Experimentally, InGaP2 (alloy, F-43m) has a band gap of 1.9 eV (295 K). Within optB88-vdW, InGaP$_{2}$ (P4/mmm) is found to have a computed band gap of 0.00 eV. LaYCu$_{2}$ (Fm-3m) was studied in PBEsol, where its elastic tensor component C$_{44}$ equals 26.91 GPa, its Voigt-Reuss-Hill Poisson ratio ν$_{VRH}$ equals 0.333, its polycrystalline longitudinal sound velocity equals 3.888 km s⁻¹, its v$_{t}$ (polycrystal) equals 1.945 km s⁻¹ and its Debye characteristic temperature from elastic data equals 232.9 K. Y_Ba in orthorhombic ordered Ba0.5Ca0.5O (Pnma) (sublattice concentration 1/8) was studied in PBE0, where its computed largest energy gap near the Fermi level equals 3.552 eV, its computed HOMO-LUMO gap equals 1.135 eV, its net spin magnetisation per cell equals 1 μ_B and its largest on-site spin moment equals 0.067 μ_B. The (010) surface of CaLaCuTe3 (P21/m) (4.3 Å film) was studied in r2SCAN, where its ionization energy equals 5.17 eV. Within rev-vdW-DF2, Au substituting for Cu in MgScCu2Ga2 (P-3m1) (1 in 12) is found to have a DOS near E$_{F}$ (about ±0.4 eV) of 0.425 states/eV per atom. Within vdW-DF-C09, CrRh$_{2}$ (I4/mmm) is found to have a DOS near E$_{F}$ (about ±0.2 eV) of 0.976 states/eV per atom and an average v$_{F}$ of 4.473 10⁵ m/s. Within HSE12s, a BaSrNCl(11-20) slab (R3m) (11.8-Å-thick slab) is found to have an electron affinity of 1.18 eV. The (101) surface of Fe3B2 (P4/mbm) (6.3 Å film) was studied in r2SCAN, where its DOS near E$_{F}$ (about ±0.2 eV) equals 0.417 states/eV per atom, its electron spin polarization in an energy window around E$_{F}$ equals -22.35 % and its largest on-site spin moment equals 2.858 μ_B.